Calculated properties

Compound; Symmetry; Case; Method; Remark; Calculated band gap [eV]; measured
cubic RbTaF₆; Fm3̄m, No. 225; +3% [111] uniaxial strain; GW (G0W0@r²SCAN); -; 11.4; -
trigonal Cd₃HgSTe₃; P3m1, No. 156; -1% [112̄0] uniaxial strain; HSE06; -; 0.3; -
rocksalt GeSe; Fm3̄m, No. 225; -; optB88-vdW; -; 0.2; GeSe (Pnma): band gap 1.2 eV (optical)
trigonal Tl₂Ga₂S₃Te; P3m1, No. 156; at p = 1 GPa; evGW0@r²SCAN; -; 0.7; -
cubic Ac₄Se₃SCl₄; P4̄3m, No. 215; -; r²SCAN; -; 3.9; -
cubic AsCu₃; Pm3̄m, No. 221; at p = 3 GPa; PBEsol; -; 0.0; -
trigonal Al₃N₂P; P31m, No. 157; -; r²SCANh; -; 2.4; -
hexagonal Cs₂Be₂PAs; P6̄m2, No. 187; -; PBEsol; doubtful: the gap is so narrow that the bands may be crossed or inverted; 0.1; -